Simulation summary

Ga<sub>2</sub>AlAs<sub>3</sub> (space group P3m1, #156), (11-20) surface plane, 8.1 Å film by HSE06 → ionization energy 5.55 eV
ScInO<sub>3</sub> (space group R3c, #161), (11-20) surface plane, 5.4 Å film by PBEsol → ionization energy 6.56 eV
Cd<sub>3</sub>S<sub>2</sub>Se (space group Imm2, #44), (010) surface plane, 6.3 Å film by PBEsol → ionization energy 5.65 eV
BiSb<sub>3</sub>Te<sub>6</sub> (space group Cm, #8), sheet, 1 layer by PBE+D3(BJ) → ionization energy 5.02 eV
In<sub>3</sub>Al<sub>3</sub>Se<sub>4</sub>Te<sub>2</sub>, sheet by PBEsol (remark: doubtful) → ionization energy 5.31 eV
wurtzite aluminum arsenide (space group P6<sub>3</sub>mc, #186), (10-10) surface plane, 7.0 Å film by revPBE → ionization energy 5.20 eV [experiment: AlAs (F-43m): ionisation energy = 6 eV]
ordered GaSe<sub>0.75</sub>S<sub>0.25</sub> (space group Cm, #8), sheet, 2 layers by rVV10 (remark: doubtful) → ionization energy 5.57 eV
titanium orthosilicate (space group Cmmm, #65), (100) surface plane, 15.7 Å film by PBE → ionization energy 7.47 eV
GaAlS<sub>3</sub> (space group Cm, #8), (010) surface plane, 7.2 Å film by PBE+D3(BJ) → ionization energy 5.38 eV
SnPtS<sub>4</sub> (space group C2/m, #12), sheet, 4 layers by PBE+D3(BJ) → ionization energy 5.94 eV
PbSe (space group Cmcm), sheet, 2 layers by rev-vdW-DF2 → ionization energy 4.63 eV
TiO2, (001) film, about 9 Å thick, with Se for the outermost O by PBEsol → ionization energy 6.66 eV
ordered Hf<sub>0.5</sub>Zr<sub>0.5</sub>O<sub>2</sub> (space group Pc, #7), (010) surface plane, 5.0 Å film by HSE06@PBE → ionization energy 8.39 eV
Sb2SeTe2, sheet by PBE+D3(BJ) (remark: doubtful) → ionization energy 5.42 eV
ScSbSTe<sub>2</sub>, sheet by r2SCAN (remark: doubtful) → ionization energy 4.15 eV
BaAg<sub>2</sub>S<sub>2</sub> (space group P-3m1, #164), (11-20) surface plane, 8.8 Å film by PBE → ionization energy 4.09 eV
SrGaSiH (space group P3m1, #156), (11-20) surface plane, 4.2 Å film by PBE → ionization energy 3.88 eV
tetragonal copper(I) tetraiodomercurate(II), (101) surface plane, 16.2 Å film by LDA → ionization energy 5.15 eV
InAlN2 (space group I-42d), (110) surface, 5.0 Å film by PBE0@PBE → ionization energy 6.29 eV
aluminum nitride, sheet by LDA → ionization energy 5.52 eV
rutile germanium dioxide, (001) surface plane, 5.8 Å film by HSE06@PBE → ionization energy 9.47 eV
orthorhombic tin selenide (space group Pnma, #62), sheet, 2 layers by HSE06@PBE → ionization energy 4.63 eV [experiment: SnSe (orthorhombic (GeS-type, Pnma)): ionisation energy = 4.92 eV ((100) face, XPS secondary cut-off)]
ordered Sn<sub>0.25</sub>Si<sub>0.75</sub> (space group P3m1, #156), (11-20) surface plane, 8.0 Å film, hydrogen-capped by PBE → ionization energy 4.78 eV
Bi2Sb2Se3Te3, neutral Te-on-Se antisite (next to 1 Bi and 2 Sb) in a sheet, 20-atom cell by PBE (remark: doubtful) → ionization energy 5.47 eV
Mg<sub>4</sub>S<sub>2</sub>SeTe (space group P3m1, #156), (11-20) surface plane, 8.4 Å film by PBE → ionization energy 5.88 eV
rhombohedral chromium tribromide, sheet, 2 layers by r2SCAN → ionization energy 6.91 eV
Ga<sub>6</sub>Te<sub>3</sub>Se<sub>2</sub>S, sheet by PBEsol (remark: doubtful) → ionization energy 5.40 eV
WPCl, sheet by PBEsol (remark: doubtful) → ionization energy 6.42 eV
TiSnSe<sub>4</sub> (space group Imma, #74), (110) surface plane, 7.8 Å film by PBEsol → ionization energy 5.71 eV
Li<sub>3</sub>GaAl<sub>2</sub>O<sub>6</sub> (space group C2/m, #12), (100) surface plane, 8.7 Å film by PBE0@PBE → ionization energy 6.76 eV
CdBiS2Br (space group C2/m), (100) surface, 19.9 Å film by PBE → ionization energy 4.98 eV
MoSeTe (space group P6<sub>3</sub>mc, #186), sheet, 3 layers by MS2 (remark: doubtful) → ionization energy 5.68 eV